Q: What does DFT (PBEsol) give for ordered Cd₀.₅Zn₀.₅S (space group P6₃mc, hexagonal) ((101̄0) in-plane biaxial strain of +2%, no out-of-plane cell relaxation)?
A: The mean electron mass is 0.13 electron masses.

Q: What does CHGNet 0.3.0 (machine-learned potential) give for Ga2AlAs3 (space group Imm2) (+1.6% biaxial strain in the (001) plane, other dimensions held)?
A: The lowest optical phonon at the zone centre (negative if imaginary) is 48.87 cm⁻¹.

Q: What does DFT (r2SCAN) give for Fe₅Co₄Pd (space group P4/mmm, tetragonal) (under biaxial strain of +1% in the (001) plane)?
A: The density of states within about 0.2 eV of the Fermi level is 0.328 states/eV per atom, the spin polarisation near the Fermi level is -25.75 % and the largest spin moment on one atom is 3.291 μB.

Task: estimate the DFT (PBEsol) result for tungsten trioxide (space group P4/nmm, tetragonal).
Answer: volume 13.9 Å³ per atom
As measured, WO3 (P4/nmm) has a volume of 13.83 Å³/atom (diffraction).

Task: estimate the DFT (LDA) result for TiSiC₂ (space group P3m1, trigonal) (under biaxial strain of +1% in the (0001) plane) (remark: doubtful).
Answer: mean electron mass 0.76 electron masses

Q: What does PET-OMat-S (machine-learned potential) give for CuAl₂B₆ (space group C2/m, monoclinic)?
A: The volume is 8.5 Å³ per atom.

Task: estimate the PBE+D3(BJ) result for ordered SnS₁.₅Se₀.₅ (space group Pm, monoclinic) (under biaxial strain of +1% in the (100) plane).
Answer: longest distance from Se to its first shell of neighbours 2.702 Å and strain normal to the (100) plane -0.998 %

Task: estimate the PET-MAD-S 1.6 (machine-learned potential) result for ordered Sc₀.₅Ga₀.₅N (space group C2/m, monoclinic) (under biaxial strain of +3% in the (001) plane).
Answer: volume 10.8 Å³ per atom

Task: estimate the DFT (PBEsol) result for GeTi₂O₆ (space group C222, orthorhombic) (remark: doubtful).
Answer: hole mass (harmonic mean over directions) 2.250 m_e

Task: estimate the DFT (r2SCAN) result for RuNiAl₂ (space group P4/mmm, tetragonal) ((001) in-plane biaxial strain of -3%, no out-of-plane cell relaxation).
Answer: density of states within about 0.2 eV of the Fermi level 0.317 states/eV per atom and mean Fermi velocity 5.814 10⁵ m/s

Task: estimate the PBE+SOC result for perovskite barium stannate (under uniaxial strain of -1% in the [001] direction).
Answer: mean electron mass 0.13 electron masses
In experiments on BaSnO3 (cubic perovskite, Pm-3m), the electron mass is 0.19 m_e (film, 1.6e+19 carriers per cm³, at or below this carrier density).

Task: estimate the DFT (PBEsol) result for ordered Ge₀.₂₅Si₀.₇₅O₂ (space group Cmmm, orthorhombic) ((001) in-plane biaxial strain of +1%, no out-of-plane cell relaxation).
Answer: static permittivity 12.4